Simulation summary

At the r²SCAN level, AsBaCaH (P63mc, no. 186) shows a density of 3.700 g/cm³, a mean distance to the nearest neighbour of 2.576 Å, a lattice constant a of 4.858 Å, a lattice constant c of 11.12 Å and a mean distance from the As site to its 3 nearest neighbours of 2.886 Å.

At the PBEsol level, MgMnNZn2 (P4/mmm, no. 123) (remark: not the ground state) shows a density of 5.434 g/cm³, a mean distance to the nearest neighbour of 2.179 Å, a lattice constant a of 4.242 Å, a lattice constant c of 3.805 Å and a mean distance from the Zn site to its 2 nearest neighbours of 2.121 Å.

According to r²SCAN, Ge5In2 (R-3m, no. 166) has a density of 6.456 g/cm³, a mean distance to the nearest neighbour of 2.881 Å, a lattice constant a of 4.714 Å, a lattice constant c of 23.77 Å and a mean distance from the Ge site to its 14 nearest neighbours of 3.215 Å.

In experiments on Mo (bcc, Im-3m), the density is 10.22 g/cm³ (293 K). At the r²SCAN level, fcc Mo shows a density of 10.02 g/cm³, a mean distance to the nearest neighbour of 2.823 Å, a lattice constant a of 3.992 Å and a shortest distance from Mo to another atom of 2.823 Å.

According to r²SCAN, BNi6Sc2 (Fm-3m, no. 225) (+0.8% [110] uniaxial strain) has a density of 7.106 g/cm³, a mean distance to the nearest neighbour of 2.112 Å, a shortest distance from Sc to its first shell of neighbours of 2.633 Å, a longest distance from Sc to its first shell of neighbours of 2.677 Å and a mean transverse strain of -0.432 %.

According to PBEsol, AgAuNiSb (P3m1, no. 156) has a density of 11.54 g/cm³, a mean distance to the nearest neighbour of 2.634 Å, a lattice constant a of 3.068 Å and a mean distance from the Sb site to its 3 nearest neighbours of 2.527 Å.

According to r²SCAN, MnRu2Zn (R-3m, no. 166) has a density of 10.12 g/cm³, a mean distance to the nearest neighbour of 2.574 Å, a lattice constant a of 4.216 Å, a lattice constant c of 10.31 Å and a mean distance from the Ru site to its 8 nearest neighbours of 2.580 Å.

In experiments on PdF2 (P42/mnm), the density is 5.76 g/cm³ (tetragonal, 298 K) and a = 4.956, c = 3.389 Å (diffraction). According to r²SCAN, rutile-type PdF2 (P42/mnm) (started as Pnnm) has a density of 5.932 g/cm³, a mean distance to the nearest neighbour of 2.036 Å, a lattice constant a of 4.759 Å, a lattice constant c of 3.570 Å and a shortest distance from Pd to another atom of 2.036 Å.

At the PBEsol level, AgCu6Ni (Pmm2, no. 25) shows a density of 9.538 g/cm³, a mean distance to the nearest neighbour of 2.497 Å, a lattice constant a of 2.599 Å, a lattice constant b of 8.373 Å, a lattice constant c of 4.383 Å and a mean distance from the Ni site to its 12 nearest neighbours of 2.527 Å.

In experiments on CoO2Rb (orthorhombic, Pbca), the density is 4.46 g/cm³ (powder, directly measured, not X-ray density). According to PBEsol, CoO2Rb (P63/mmc, no. 194) has a density of 6.242 g/cm³, a mean distance to the nearest neighbour of 2.148 Å, a lattice constant a of 3.026 Å, a lattice constant c of 11.83 Å and a mean distance from the Rb site to its 6 nearest neighbours of 2.704 Å.

According to PBEsol, Ni3Pt2 (Immm, no. 71) has a density of 15.19 g/cm³, a mean distance to the nearest neighbour of 2.544 Å, a lattice constant a of 2.656 Å, a lattice constant b of 3.560 Å, a lattice constant c of 13.09 Å and a mean distance from the Pt site to its 12 nearest neighbours of 2.605 Å.

According to r²SCAN, AuNi2Te6 (P-31m, no. 162) has a density of 8.194 g/cm³, a mean distance to the nearest neighbour of 2.626 Å, a lattice constant a of 6.899 Å, a lattice constant c of 5.309 Å and a mean distance from the Ni site to its 6 nearest neighbours of 2.603 Å.

According to PBEsol, AlAu2BSe4 (I-4, no. 82) has a density of 7.346 g/cm³, a mean distance to the nearest neighbour of 2.244 Å, a lattice constant a of 5.670 Å, a lattice constant c of 10.51 Å and a mean distance from the Au site to its 4 nearest neighbours of 2.577 Å.

According to PBEsol, TiMnCo4Pb2 (P4/nmm) has a density of 11.24 g/cm³, a mean distance to the nearest neighbour of 2.611 Å, a lattice constant a of 4.287 Å, a lattice constant c of 12.10 Å and a mean distance from the Pb site to its first shell of neighbours of 2.732 Å.

At the r²SCAN level, In4MnRh2 (P4/mmm, no. 123) (remark: doubtful: two programs disagree under PBEsol) shows a density of 9.099 g/cm³.

At the r²SCAN level, Pd3Al5 (Pmmm) shows a density of 6.467 g/cm³, a mean distance to the nearest neighbour of 2.649 Å, a lattice constant a of 3.662 Å, a lattice constant b of 3.967 Å, a lattice constant c of 8.029 Å and a mean distance from the Pd site to its 12 nearest neighbours of 2.756 Å.